zinc-blende GaP (F-43m): theory against experiment

### Debye temperature
| source | value | notes |
|---|---|---|
| r²SCAN+D3 | 452 K | calculated |
| PBE+rVV10L | 427.4 K | calculated |
| PET-MAD-S 1.6 (machine-learned potential) | 420 K | calculated |
| DFT-PBEsol | 434.1 K | calculated |
| PET-OMAD-S+D3(BJ) (machine-learned potential) | 401.6 K | calculated |
| DFT (r2SCAN) | 450 K | calculated |
| r²SCAN+rVV10 | 449 K | calculated |
| MS2 | 446 K | calculated |
| DFT (LDA) | 445.7 K | calculated |
| BEEF-vdW | 424 K | calculated |
| GFN1-xTB (tight binding) | 380.6 K | calculated |
| TPSS | 433.4 K | calculated |
| hybrid DFT (HSE06) | 452 K | calculated |
| DFT-PBE | 427.9 K | calculated |
| lab | 446 K | 300 K |
| lab | 450 K | zincblende, 0 K |
| lab | 436 K | calorimetric, low-temperature limit |

### Lattice constant a
| source | value | notes |
|---|---|---|
| revPBE | 5.542 Å | calculated |
| r²SCAN+D4 | 5.431 Å | calculated |
| hybrid DFT (HSE06) | 5.465 Å | calculated |
| SCAN | 5.444 Å | calculated |
| DFT-PBE | 5.505 Å | calculated |
| PBE0 | 5.462 Å | calculated |
| HSEsol | 5.424 Å | calculated |
| DFT-PBEsol | 5.437 Å | calculated |
| DFT (r2SCAN) | 5.451 Å | calculated |
| optB88-vdW | 5.506 Å | calculated |
| DFT (LDA) | 5.395 Å | calculated |
| B3LYP | 5.531 Å | calculated |
| revPBE+D3 | 5.42 Å | calculated |
| r²SCANh | 5.448 Å | calculated |
| lab | 5.451 Å | zincblende, 298 K |
| lab | 5.45 Å | cubic, 298 K |
| lab | 5.44 Å | 300 K |

### Direct gap
| source | value | notes |
|---|---|---|
| DFT (r2SCAN) | 2.35 eV | calculated |
| PBE0 | 3.35 eV | calculated |
| GW (G0W0 from PBEsol) | 2.73 eV | calculated |
| GW (G0W0 from r²SCAN) | 2.89 eV | calculated |
| GW (G0W0 from PBE) | 2.67 eV | calculated |
| DFT-PBEsol | 1.80 eV | calculated |
| DFT (LDA) | 1.75 eV | calculated |
| PBEsol+D3(BJ) | 1.87 eV | calculated |
| RPBE+SOC | 1.47 eV | calculated |
| PBEsol+SOC | 1.54 eV | calculated |
| QSGW with the vertex | 2.89 eV | calculated |
| optB88-vdW | 1.35 eV | calculated |
| hybrid DFT (HSE06) | 2.79 eV | calculated |
| DFT-PBE | 1.59 eV | calculated |
| lab | 2.78 eV | smallest direct gap, 298 K, at zone centre |
| lab | 2.77 eV | smallest direct gap, E0 transition |
| lab | 2.9 eV | smallest direct gap, sphalerite |
| lab | 2.74 eV | smallest direct gap, approximate |

### Thermal expansion at 300 K
| source | value | notes |
|---|---|---|
| PET-OMAD-S (machine-learned potential) | 4.852 10⁻⁶/K | calculated |
| DFT-PBEsol | 4.907 10⁻⁶/K | calculated |
| PBEsol, fully quasi-harmonic | 5.2 10⁻⁶/K | calculated |
| DFT (LDA) | 4.679 10⁻⁶/K | calculated |
| r²SCAN, quasi-harmonic to first order | 5.2 10⁻⁶/K | calculated |
| DFT (r2SCAN) | 5.2 10⁻⁶/K | calculated |
| a learned potential, quasi-harmonic to first order, on a structure that the potential relaxed and DFT didn't | 4.6 10⁻⁶/K | calculated |
| fully quasi-harmonic phonons in HSE06 (with r²SCAN's k-mesh correction) | 5 10⁻⁶/K | calculated |
| PBEsol, quasi-harmonic to first order | 5.1 10⁻⁶/K | calculated |
| first-order quasi-harmonic phonons in HSE06 (with r²SCAN's k-mesh correction) | 4.9 10⁻⁶/K | calculated |
| lab | 5.3 10⁻⁶/K | zincblende, single crystal, 300 K, n-type, 1-8e16 cm-3 |
| lab | 4.7 10⁻⁶/K | sphalerite |
| lab | 4.65 10⁻⁶/K | 295 K |

### TO phonon
| source | value | notes |
|---|---|---|
| BLYP | 327 cm⁻¹ | calculated |
| DFT (LDA) | 365 cm⁻¹ | calculated |
| r²SCAN0 | 371 cm⁻¹ | calculated |
| AM05 | 355 cm⁻¹ | calculated |
| B3LYP | 349 cm⁻¹ | calculated |
| SCAN | 360 cm⁻¹ | calculated |
| MS2 | 366 cm⁻¹ | calculated |
| BEEF-vdW | 342 cm⁻¹ | calculated |
| PBE0 | 364 cm⁻¹ | calculated |
| optB86b-vdW | 350 cm⁻¹ | calculated |
| DFT-PBEsol | 357 cm⁻¹ | calculated |
| DFT-PBE | 345 cm⁻¹ | calculated |
| r²SCAN-L | 354 cm⁻¹ | calculated |
| DFT (r2SCAN) | 360 cm⁻¹ | calculated |
| lab | 45.33 meV, or 365.6 cm⁻¹ | zincblende, 4 K |
| lab | 367.3 cm⁻¹ | Raman |
| lab | 367 cm⁻¹ | 300 K |

### Shear modulus
| source | value | notes |
|---|---|---|
| SevenNet-l3i5 (machine-learned potential) | 38.34 GPa | calculated |
| revPBE | 50.2 GPa | calculated |
| DFT-PBEsol | 53.17 GPa | calculated |
| OFR2 | 54.4 GPa | calculated |
| rSCAN | 56.39 GPa | calculated |
| AM05 | 53.9 GPa | calculated |
| DFT-PBE | 51.2 GPa | calculated |
| hybrid DFT (HSE06) | 57.4 GPa | calculated |
| r²SCANh | 59.4 GPa | calculated |
| DFT (LDA) | 56.39 GPa | calculated |
| PW91 | 49.46 GPa | calculated |
| BLYP | 49.3 GPa | calculated |
| DFT (r2SCAN) | 57.9 GPa | calculated |
| RPBE | 49.71 GPa | calculated |
| lab | 55.3 GPa | isotropic average of measured elastic constants |

### Static dielectric constant
| source | value | notes |
|---|---|---|
| PBE+D3(BJ) | 12.45 | calculated |
| hybrid DFT (HSE06) | 11 | calculated |
| DFT (LDA) | 12.46 | calculated |
| r²SCAN+rVV10 | 11.3 | calculated |
| DFT-PBEsol | 12.66 | calculated |
| DFT (r2SCAN) | 11.4 | calculated |
| r²SCAN+D4 | 11.3 | calculated |
| revPBE+D3 | 12 | calculated |
| r²SCAN+D3(BJ)-ATM | 11.27 | calculated |
| PBE0 | 10.8 | calculated |
| PW91 | 12.92 | calculated |
| B3LYP | 11.5 | calculated |
| BLYP | 13.9 | calculated |
| DFT-PBE | 12.93 | calculated |
| lab | 11.1 | zincblende, 300 K |
| lab | 10.7 | table mostly at 300 K |
| lab | 11.11 | - |

### Lattice thermal conductivity at 300 K
| source | value | notes |
|---|---|---|
| Boltzmann equation in the hybrid HSE06 | 106.4 W/(m K) | calculated |
| Slack's formula on r²SCAN's elastic constants | 43.1 W/(m K) | calculated |
| PET-OMAD-S (machine-learned potential) | 98.25 W/(m K) | calculated |
| PET-OMat-S+D3(BJ) (machine-learned potential) | 112 W/(m K) | calculated |
| Boltzmann equation in r²SCAN | 102.1 W/(m K) | calculated |
| PET-MAD-S 1.6 (machine-learned potential) | 95.47 W/(m K) | calculated |
| Boltzmann equation in r²SCAN+rVV10 | 106.6 W/(m K) | calculated |
| Boltzmann equation in the hybrid HSE06+D3, by the Boltzmann equation in HSE06 | 127.2 W/(m K) | calculated |
| PET-OMat-S (machine-learned potential) | 94.81 W/(m K) | calculated |
| PET-OMAD-S+D3(BJ) (machine-learned potential) | 99.83 W/(m K) | calculated |
| Boltzmann equation in PBEsol | 101.2 W/(m K) | calculated |
| DFT (r2SCAN) | 102.9 W/(m K) | calculated |
| Boltzmann equation in PET-MAD, on a structure that the potential relaxed and DFT didn't, by the Boltzmann equation in a learned potential | 88.39 W/(m K) | calculated |
| DFT-PBEsol | 102.3 W/(m K) | calculated |
| lab | 79.5 W/(m K) | thermal conductivity, 298 K |
| lab | 75.2 W/(m K) | thermal conductivity, 300 K |

### Density
| source | value | notes |
|---|---|---|
| DFT-PBEsol | 4.161 g/cm³ | calculated |
| DFT (r2SCAN) | 4.13 g/cm³ | calculated |
| HSEsol | 4.19 g/cm³ | calculated |
| r²SCAN+D4 | 4.18 g/cm³ | calculated |
| HSE06+D3 | 4.24 g/cm³ | calculated |
| optB86b-vdW | 4.07 g/cm³ | calculated |
| DFT (LDA) | 4.257 g/cm³ | calculated |
| B3LYP | 3.95 g/cm³ | calculated |
| DFT-PBE | 4.01 g/cm³ | calculated |
| r²SCANh | 4.14 g/cm³ | calculated |
| hybrid DFT (HSE06) | 4.09 g/cm³ | calculated |
| r²SCAN+rVV10 | 4.16 g/cm³ | calculated |
| lab | 4130 kg/m³, or 4.13 g/cm³ | cubic -43m |

### Transverse speed of sound
| source | value | notes |
|---|---|---|
| PBE+D4 | 3.586 km/s | calculated |
| DFT (r2SCAN) | 3.726 km/s | calculated |
| SevenNet-l3i5 (machine-learned potential) | 3.093 km/s | calculated |
| rSCAN | 3.722 km/s | calculated |
| RPBE | 3.565 km/s | calculated |
| MACE-MPA-0 (machine-learned potential) | 3.209 km/s | calculated |
| DFT-PBE | 3.572 km/s | calculated |
| DFT-PBEsol | 3.573 km/s | calculated |
| AM05 | 3.61 km/s | calculated |
| RPBE+D3 | 3.519 km/s | calculated |
| BLYP | 3.6 km/s | calculated |
| r²SCAN+D3 | 3.74 km/s | calculated |
| DFT (LDA) | 3.647 km/s | calculated |
| PET-OMat-S (machine-learned potential) | 3.523 km/s | calculated |
| lab | 3.75 km/s | - |